When Hf$_2$SnSiO$_8$ [I-4m2] (biaxial ε$_∥$ = -2%, (100) plane) is calculated with DFT-PBE, the cell volume per atom is 11.9 Å^3/atom.

Measurements on SnO (P4/nmm) find a volume of 17.48 Å³/atom (diffraction). We ran vdW-DF-cx on tin(II) oxide (SnO) [Fm-3m] and found that its cell volume per atom is 16.5 Å^3/atom.

Experiment gives Ba2BiSbO6 (Fm-3m) a volume of 15.79 Å³/atom (diffraction). When cubic Ba$_2$BiSbO$_6$ is calculated with PBEsol+D3, the cell volume per atom is 15.8 Å^3/atom.

We ran DFT-PBEsol on MgZn$_5$O$_6$ [R3] (biaxial ε$_∥$ = -2%, (0001) plane) and found that its cell volume per atom is 11.6 Å^3/atom.

We ran MACE-MPA-0 (machine-learned potential) on Nb$_3$CP$_2$ [P-3m1] and found that its cell volume per atom is 14.5 Å^3/atom.

We ran PBE+D3(BJ) on CsRbSn2I6 [P4/mmm] and found that its cell volume per atom is 48.3 Å^3/atom.

In the lab, unstrained Rb2Se3 (Cmc21) shows a volume of 34.02 Å³/atom (diffraction). We ran PET-OMat-S (machine-learned potential) on Rb2Se3 [Cmc21] (-2.25% uniaxial strain along [010]) and found that its cell volume per atom is 35.6 Å^3/atom.

We ran MACE-MPA-0 (machine-learned potential) on TiTa [R-3m] and found that its cell volume per atom is 17.8 Å^3/atom.

In the lab, PbHfO3 (Pbam) shows a volume of 14.12 Å³/atom (diffraction). When cubic lead hafnium oxide (optimization started from an orthorhombic Pmmm cell) is calculated with DFT-PBE, the cell volume per atom is 14.4 Å^3/atom.

As measured, KCrS2 (R-3m) has a volume of 19.99 Å³/atom (diffraction). We ran DFT-r2SCAN on O3-potassium chromium disulfide and found that its cell volume per atom is 20.4 Å^3/atom.

When SrGaSb [R3] is calculated with PET-OMAD-S (machine-learned potential), the cell volume per atom is 29.9 Å^3/atom.

Measurements on unstrained CuZn2GaS4 (I-42m) find a volume of 19.03 Å³/atom (299 K, diffraction). When CuZn2GaS4 [I-42m] (+1.5% uniaxial strain along [001]) is calculated with DFT-PBEsol, the cell volume per atom is 18.8 Å^3/atom.

When SiSn [I-4m2] is calculated with DFT-PBEsol, the cell volume per atom is 21.0 Å^3/atom.

As measured, unstrained Ag (P63/mmc) has a volume of 17.81 Å³/atom (diffraction). When hcp metallic silver [P6$_3$/mmc] (biaxial ε$_∥$ = -1.5%, (11-20) plane) is calculated with EAM (force field), the cell volume per atom is 17.0 Å^3/atom.

When Li$_2$TaNbO$_6$ [R-3] (ε_[11-20] = -1%, uniaxial) is calculated with MACE-MPA-0 (machine-learned potential), the cell volume per atom is 11.0 Å^3/atom.

When HfSi$_3$C$_2$Ge$_2$ [Cm] is calculated with PET-MAD-S 1.6 (machine-learned potential), the cell volume per atom is 14.8 Å^3/atom.